Computed values

With HSE06, we obtain for trigonal Bi2UO6 (space group P-3m1, No. 164) (+3% biaxial strain in (0001), no Poisson relaxation) a calculated electronic band gap of 2.88 eV.

With HSE06, we obtain for Ga3In4As4Sb3 (space group R3m) (at 2 GPa) a calculated electronic band gap of 0.61 eV.

Calculations on tetragonal TaKF6 (space group P42/mcm, No. 132) with DD-r2SCANH yield a calculated electronic band gap of 12.68 eV.

With HSE06+D3, we obtain for monoclinic As4Te3S3 (space group Cm, No. 8) (biaxial ε_∥ = +2.4%, (001) plane) a calculated electronic band gap of 1.07 eV.

Calculations on tetragonal Bi2NiRuHf2 (space group I-42d, No. 122) with LC-ωPBE yield a calculated electronic band gap of 4.32 eV.

With HSE06, we obtain for BaMoS4 (space group I41/a) (+1.6% biaxial strain in the (001) plane) a calculated electronic band gap of 1.92 eV.

With DD-r2SCANH, we obtain for triclinic C15H10O2 (space group P-1, No. 2) (P = 0.5 GPa) a calculated electronic band gap of 3.39 eV.

In experiments on unstrained NaSbO3 (ilmenite, R-3), the band gap is 3.6 eV. With HSE06@PBE, we obtain for orthorhombic NaSbO3 (space group Cmcm, No. 63) (+2% [010] uniaxial strain, lateral dimensions fixed) a calculated electronic band gap of 2.27 eV.

With HSE06, we obtain for La2Si2O7 (space group P21) a calculated electronic band gap of 5.14 eV.

Calculations on orthorhombic GaSc3O (space group Pmmm, No. 47) with BEEF-vdW yield a calculated electronic band gap of 0.00 eV.

As measured, SnCdCu2S4 (stannite, I-42m) has a band gap of 1.29 eV (direct). With HSE06, we obtain for orthorhombic SnCdCu2S4 (space group Fmm2, No. 42) a calculated electronic band gap of 1.11 eV.

Calculations on trigonal Zn2Be4Se5Te (space group P3m1, No. 156) (biaxial ε_∥ = +0.5%, (0001) plane) with GW (G0W0 from HSE06) yield a calculated electronic band gap of 3.48 eV.

With rev-vdW-DF2, we obtain for monoclinic Pt2TiS4Te2 (space group C2/m, No. 12) a calculated electronic band gap of 0.18 eV.

Calculations on tetragonal In2PdBr4Cl2 (space group I4/mmm, No. 139) (-1% axial strain in the [001] direction) with r2SCAN yield a calculated electronic band gap of 0.00 eV.

With v2-sregTM, we obtain for hexagonal Al3Ga2B3N8 (space group P-6m2, No. 187) a calculated electronic band gap of 1.21 eV.

With HISS, we obtain for Mg5S3Te2 (space group Immm) a calculated electronic band gap of 1.35 eV.

Calculations on rhombohedral Ga4BP5 (space group R3m, No. 160) (P = 6 GPa) with RS-DDH yield a calculated electronic band gap of 1.41 eV.

Calculations on rhombohedral PbSrH6 (space group R-3, No. 148) with HSE06 (remark: doubtful) yield a calculated electronic band gap of 0.26 eV.

Calculations on Cs3Na3Bi2 (space group P3m1) with HSE06 yield a calculated electronic band gap of 0.20 eV.

Calculations on tetragonal CoLaGe (space group P4/nmm, No. 129) (biaxial ε_∥ = -2.25%, (001) plane) with rVV10 yield a calculated electronic band gap of 0.00 eV.

Measurements on unstrained FeGe2 (I4/mcm) find a band gap of 0 eV (metallic, no gap). With PBEsol+DMFT, we obtain for tetragonal FeGe2 (space group I4/mcm, No. 140) (+0.75% axial strain in the [001] direction) a calculated electronic band gap of 0.00 eV.

Calculations on monoclinic Nb2Li2SeS5 (space group Cm, No. 8) with HSE06 yield a calculated electronic band gap of 0.30 eV.

In experiments on unstrained Nb3B2 (P4/mbm), the band gap is 0 eV (metallic, no gap). With r2SCAN, we obtain for tetragonal Nb3B2 (space group P4/mbm, No. 127) (+3% axial strain in the [110] direction) a calculated electronic band gap of 0.00 eV.

Calculations on monoclinic InSH (space group Pm, No. 6) with GW (G0W0 from LDA) yield a calculated electronic band gap of 2.73 eV.

With MS-B86bl, we obtain for tetragonal CuCoTi (space group I4mm, No. 107) (P = 7.5 GPa) a calculated electronic band gap of 0.00 eV.

With sX-LDA, we obtain for monoclinic HfIn2MgN4 (space group P2/m, No. 10) a calculated electronic band gap of 2.28 eV.

With HSE06, we obtain for Pd6Co (space group C2/m) (on the lattice of Pd6Pt) a calculated electronic band gap of 0.00 eV.

With PBEsol, we obtain for rhombohedral In6PAs5 (space group R3, No. 146) a calculated electronic band gap of 0.00 eV.

With revTPSS, we obtain for trigonal ZrW3S7Te (space group P3m1, No. 156) (P = 4 GPa) a calculated electronic band gap of 0.00 eV.

Calculations on cubic W5MgSe8 (space group F-43m, No. 216) with HSE06 yield a calculated electronic band gap of 0.61 eV.

With PBEsol, we obtain for cubic AlPd3 (space group Fm-3m, No. 225) a calculated electronic band gap of 0.00 eV.

Calculations on cubic Al6Ba4O12Te (space group I-43m, No. 217) with PBEsol yield a calculated electronic band gap of 2.74 eV.